DFT results

## tetragonal Au2Mn [I4/mmm]
optB86b-vdW results
average volume per atom: 16.4 Å³ per atom

## trigonal HfSSe [P3m1]
rev-vdW-DF2 results
average volume per atom: 23.2 Å³ per atom

## orthorhombic SnAg2Au [Amm2]
PW91 results
average DOS within approximately ±0.2 eV of the Fermi level: 0.285 states/eV per atom

## orthorhombic Ni9Fe2Mn [Cmmm]
MACE-MPA-0 (machine-learned potential) results
average volume per atom: 11.3 Å³ per atom

## trigonal SnTaHfS6 [P3m1], at 1 GPa
GGA-PBE results
average DOS within approximately ±0.2 eV of the Fermi level: 0.255 states/eV per atom

## monoclinic FeCuI4 [Cm], (001) biaxial strain, ε = -4.5%
GGA-PBE results
magnetic moment: 0.66 μB/atom

## ordered InSe0.5S0.5, free-standing 2D crystal, both in-plane lattice constants changed by +2.4%
HSE06@PBE results
remark: doubtful
ionization potential: 6.62 eV

## trigonal strontium cerium oxide [P3m1]
PBE+U results
average volume per atom: 15.7 Å³ per atom

## B2 RuTa
DFT-LDA results
average volume per atom: 15.2 Å³ per atom
measured: volume 16.19 Å³/atom (diffraction)

## Sc2In2AlN5 [R3m], -1.2% biaxial strain in the (0001) plane
PET-OMat-S (machine-learned potential) results
strain energy per atom: 4.625 meV/atom
average in-plane normal stress (+ tensile, − compressive): -5.520 GPa

## HfTa2C3 [Immm], -1% biaxial strain in the (001) plane
r2SCAN meta-GGA results
average DOS within approximately ±0.2 eV of the Fermi level: 0.263 states/eV per atom
strain energy per atom: 4.944 meV/atom
average in-plane normal stress (+ tensile, − compressive): -7.052 GPa

## CuPt-ordered In0.5Ga0.5As [R3m], (0001) biaxial strain, ε = -1%
GGA-PBE results
lattice constant a: 4.178 angstrom
c: 20.84 angstrom
ρ_calc: 5.287 g/cm³
average nearest-neighbor distance: 2.528 angstrom
distance from gallium to the closest atom in its first coordination shell: 2.481 angstrom
maximum distance from Ga to its first-shell neighbors: 2.537 angstrom

## cubic GaCoCu2 [Fm-3m]
PET-OMat-S (machine-learned potential) results
average volume per atom: 12.1 Å³ per atom

## HgO [P3121]
revPBE results
average volume per atom: 16.6 Å³ per atom
measured: HgO (Imm2): volume 16.13 Å³/atom (diffraction)

## monoclinic TiGeSiO6 [P2]
r2SCAN meta-GGA results
orientationally averaged effective hole mass (harmonic average): 2.548 m0

## trigonal ordered Ge0.625Si0.375 [P3m1], +1.5% (0001) biaxial strain, out-of-plane dimension fixed
GFN1-xTB (tight binding) results
strain energy per atom: 5.666 meV/atom
average in-plane normal stress (+ tensile, − compressive): 2.479 GPa